DFT results

## Al3Cu2 (space group P-3m1, no. 164)
PBE results
unit cell dimension a: 4.143 Å
unit-cell parameter c: 5.045 Å
D_calc: 4.606 g/cm3
mean nearest-neighbor separation: 2.479 Å
smallest interatomic separation: 2.468 Å
measured: a = 4.106, c = 5.094 Å (τ3)

## BiO6Pb2S6Sb3 (space group P1, no. 1)
MACE-MPA-0 (machine-learned potential) results
remark: doubtful: it relaxed to a cell whose proportions differ from the given one's by over 8%
average volume per atom: 21.1 A^3/atom

## GdS (space group Fm-3m, no. 225), neutral Gd vacancy (VGd), 32-atom host supercell, Gd-rich regime
PBEsol results
remark: not the ground state
formation energy E_f: 2.29 eV

## YAgPb (space group P-62m)
PBE results
average volume per atom: 25.1 A^3/atom

## PtTe (space group R-3m), (11-20) surface, 6.0 Å film
PBEsol results
work function: 4.64 eV

## rock-salt ZnO (space group Fm-3m)
HSE06 results
calculated E_gap: 2.43 eV
measured: ZnO (hexagonal): band gap = 3.3 eV (298 K, direct, approximate)

## HfO2 (space group Pca21, no. 29)
SevenNet-l3i5 (machine-learned potential) results
average volume per atom: 11.3 A^3/atom
measured: HfO2 (P21/c): volume = 11.53 Å³/atom (diffraction)

## Ge2N4Si(010) slab (space group P21/m, no. 11), 6.0 Å thick
SevenNet-0 (machine-learned potential) results
E_surf: 2.02 J m⁻²